DFT results

compound & symmetry & case & observed & method & remark & volume [Å³/atom] \\
\hline
monoclinic BeSe$_2$ & C2/m & - & - & r²SCAN & doubtful & 19 \\
monoclinic Li$_6$H$_5$F & C2/m & - & - & PET-OMAD-S (machine-learned potential) & - & 8 \\
hexagonal AlNbMn & P6$_3$/mmc & - & - & r²SCAN & - & 16 \\
tetragonal CuKO & I4/mmm & - & volume = 19.82 Å³/atom (diffraction) & MACE-MPA-0 (machine-learned potential) & - & 21 \\
cubic nickel disilicide & Fm-3m & under biaxial strain of -1.5% in the (110) plane & unstrained NiSi2 (Fm-3m): volume = 13.17 Å³/atom (diffraction) & r²SCAN+rVV10 & - & 13 \\
tetragonal Na$_2$CsBN$_2$ & I4/mmm & - & - & r²SCAN & - & 17 \\
orthorhombic Zn$_2$MgSTe$_2$ & Imm2 & - & - & DFT-LDA & - & 26 \\
trigonal Sn$_3$TiS$_6$Te$_2$ & P3m1 & - & - & rVV10 & - & 25 \\
tetragonal CuY$_2$La & P4mm & - & - & HSE12s & - & 30 \\
triclinic CaBa$_2$B$_2$Se$_4$O$_2$ & P-1 & - & - & r²SCAN & - & 24 \\
tetragonal Ag$_3$LiY$_2$Ba$_2$ & I4mm & -1% axial strain in the [001] direction & - & HISS & - & 30 \\
rhombohedral BAl$_4$PSb$_4$ & R3m & - & - & HSE & - & 25 \\